First-principles data

With evGW0@PBEsol, we obtain for trigonal GaInP₂ (P3m1, trigonal) a calculated band gap of 1.50 eV. When GaInP2 (alloy, F-43m) is measured, the band gap is 1.9 eV (295 K).

Calculations on hexagonal SrLiSn (P6̄m2, hexagonal) with PBEsol yield a calculated band gap of 0.00 eV.

Calculations on orthorhombic Ni₃Al (Cmmm, orthorhombic) with BEEF-vdW yield a calculated band gap of 0.00 eV. Measurements on Ni3Al (Cu3Au type, Pm-3m) find a band gap of 0 eV (a metal, no gap).

Calculations on Hf2TiNi4Ge4 (Immm) with HSE06 yield a calculated band gap of 0.00 eV.